## In₂GaTeSe₂, V_In× defect (site 1 of 4) in a sheet, 36-atom supercell
hybrid DFT (HSE06) results
remark: doubtful
E_vac − E_CBM: 5.29 eV

## CrFe₃Ir₄ (I4/mmm, #139)
DFT (PBEsol) results
remark: doubtful
shear sound speed (polycrystalline): 3.247 km/s
Debye temperature ΘD from the average sound velocity: 460.0 K

## PtNi3Zn4 (Pmmm), neutral Ni vacancy (next to 2 Ni, 2 Pt and 8 Zn), 32-atom cell
HISS results
remark: doubtful: the average over energy may be far from the value at the Fermi level itself, and can even change the other way
electronic DOS in a window of about ±0.4 eV centered on the Fermi energy: 0.216 states/eV per atom

## CaGeO₃ perovskite(100) surface (Pnma, #62), thickness t = 10.6 Å
DFT (PBEsol) results
specific surface energy: 1.22 J m⁻²

## SrZrO₃(001) surface (C2/c, #15), thickness t = 11.1 Å
HLE16 results
E_vac − E_CBM: 2.09 eV

## YCu₂Si₂(100) surface (I4/mmm, #139), thickness t = 7.9 Å
OFR2 results
remark: doubtful: it includes the strain energy of another functional's geometry
specific surface energy: 1.77 J m⁻²

## MgHfO₃(101̄1) surface (R3̄, #148), thickness t = 17.5 Å
mTASK results
remark: doubtful
computed band gap: 5.94 eV

## Hf₃Si₂ (P4/mbm, #127), Pb_Si defect, substituted fraction x = 1/12
DFT (r2SCAN) results
cell parameter a: 7.064 Å
lattice constant c: 3.680 Å
doped-site bond distance d_avg, averaged over the 9 nearest neighbours: 2.862 Å
change in average atomic volume: 2.370 %

## CuAg3Br2Cl6 (Cm)
optB88-vdW results
remark: doubtful: it includes the strain energy of another functional's geometry
mixing energy relative to Ag₂BrCl₃ and Cu₂BrCl₃ in the Pm structure: -1.032 meV atom⁻¹

## Co₂NiAl (I4̄m2, #119), Al_Co× defect (site 1 of 2), 32-atom supercell
DFT (r2SCAN) results
electronic DOS in a window of about ±0.4 eV centered on the Fermi energy: 0.761 states/eV per atom
spin polarization near EF: -53.73 %
total spin moment per cell: 23.5 μB
largest atomic spin magnetic moment: 1.804 μB

## Hf2Ru6C (Fm-3m), (111) surface, 4.6 Å film
DFT (r2SCAN) results
E_vac − EF: 4.68 eV

## AgInBi (F-43m), neutral Bi vacancy, 24-atom cell
DFT (PBEsol) results
electronic DOS in a window of about ±0.4 eV centered on the Fermi energy: 0.470 states/eV per atom

## Ti₂VSi₃(010) surface (Amm2, #38), thickness t = 3.7 Å
DFT (r2SCAN) results
remark: doubtful: it includes the strain energy of another functional's geometry
specific surface energy: 2.17 J m⁻²

## BaPd2Ga (Pmmn), (010) surface, 13.9 Å film
DFT (r2SCAN) results
specific surface energy: 1.01 J m⁻²

## ZnSe(112̄0) surface (R3m, #160), thickness t = 8.0 Å
HSEsol results
E_vac − E_CBM: 3.50 eV
measured: ZnSe (F-43m): electron affinity = 3.9 eV

## Hf₃Zr₃GaBi₂ (P6̄2m, #189), Hf_Zr× defect, 27-atom supercell
DFT (r2SCAN) results
electronic DOS in a window of about ±0.4 eV centered on the Fermi energy: 0.385 states/eV per atom

## Sc₄PAsBi₂ (P2/m, #10)
DFT (r2SCAN) results
electronic DOS in a window of about ±0.4 eV centered on the Fermi energy: 0.268 states/eV per atom

## MgV₂O₆ (C2/m, #12)
DFT (r2SCAN) results
cell parameter a: 9.754 Å
b lattice parameter: 3.447 Å
lattice constant c: 7.014 Å
measured: a = 9.28, b = 3.501, c = 6.731 Å (powder, X-ray diffraction, on the paper's own axes)

## Hf₂TaNbN₂ (P4mm, #99)
SG4 results
electronic DOS in a window of about ±0.4 eV centered on the Fermi energy: 0.470 states/eV per atom
mixing energy relative to HfNbN and HfTaN in the P4/nmm structure: -1.419 meV atom⁻¹

## ZrGa2 (Cmmm)
DFT (r2SCAN) results
enthalpy of formation: -0.62 eV atom⁻¹

## ordered Hf₀.₈Ti₀.₂S₂ (P3̄m1, #164), Sb_Ti defect, substituted fraction x = 1/4
PBEsol+DMFT results
largest lasting magnetic moment of any d shell in the paramagnetic regime: 0.071 μB
largest instantaneous d-shell magnetic moment: 1.393 μB

## Cu₂O(100) surface (P4₃2₁2, #96), thickness t = 3.7 Å
hybrid DFT (HSE06) results
remark: doubtful: a label or description may not fit the structure that was computed
computed min. direct gap: 1.598 eV
measured: bulk Cu2O (Pn-3m): band gap = 2.16 eV

## Ti3FeS6 (P-31c), neutral Ti interstitial, 40-atom cell
DFT (r2SCAN) results
remark: doubtful
electronic DOS in a window of about ±0.4 eV centered on the Fermi energy: 0.525 states/eV per atom
spin polarization near EF: -52.55 %
total spin moment per cell: 11.12 μB
largest atomic spin magnetic moment: 3.440 μB

## Ni₂SnSb(100) surface (Pmmn, #59), thickness t = 11.9 Å
MS1 results
electronic DOS in a window of about ±0.2 eV centered on the Fermi energy: 0.560 states/eV per atom